First-principles data

## Al2C2Cr2NbTa (P3m1)
DFT (PBE) results
remark: doubtful: it includes the strain energy of another functional's geometry
heat of formation: -0.3 eV/atom

## Cd3S2Te (P3m1)
DFT (PBE) results
lattice parameter a: 4.347 Å
lattice constant c: 10.70 Å
theoretical density: 5.015 g/cm³
avg. NN distance rNN: 2.609 Å

## Si5C3 (R3m), at 3 GPa
GFN1-xTB (tight binding) results
remark: doubtful: it relaxed to a cell whose proportions differ from the given one's by over 8%
average volume per atom: 13 Å3/atom

## Mo3Te3Tl (P63/m), uniaxial [0001] strain of -1.6%
DFT (PBEsol) results
lattice parameter a: 9.480 Å
lattice constant c: 4.489 Å
theoretical density: 8.319 g/cm³
avg. NN distance rNN: 2.844 Å
minimum first-shell coordination distance d_min of Te: 2.819 Å
distance from tellurium to the furthest atom in its first coordination sphere: 2.835 Å
measured: unstrained Mo3Te3Tl (Tl2Mo6Se6 type, P63/m): a = 9.428, c = 4.583 Å (single crystal, X-ray diffraction)

## TiSiO4 (F-43m), at 1.5 GPa
DFT (PBEsol) results
average volume per atom: 20 Å3/atom

## Co2PdPt (P4mm)
EAM (force field) results
B0: 209 GPa

## Cl6HfZr (P312), pressure: 3 GPa
PBE+D3(BJ) results
average volume per atom: 22 Å3/atom

## As2GaIn (P3m1), (0001) biaxial strain, ε = -1.5%
revTPSS results
strain energy: 4.903 meV/atom
mean biaxial stress (tension positive): -1.970 GPa

## AlLaO4Sr (I4mm)
PET-OMat-S (machine-learned potential) results
min. optical phonon freq. at Γ (imag. as negative): 112.9 cm-1

## InGaN2 (P3m1)
GW (G₀W₀@LDA) results
calculated smallest direct gap: 1.014 eV
measured: In0.5Ga0.5N (alloy, wurtzite, P63mc): band gap = 1.75 eV (film, 295 K, optical absorption)

## Al4AsP3 (Amm2), (001) biaxial strain, ε = -1%
GFN1-xTB (tight binding) results
average volume per atom: 21 Å3/atom

## In3AlSb4 (Cm)
r2SCAN meta-GGA results
minimum first-shell coordination distance d_min of Sb: 2.681 Å
distance from antimony to the furthest atom in its first coordination sphere: 2.858 Å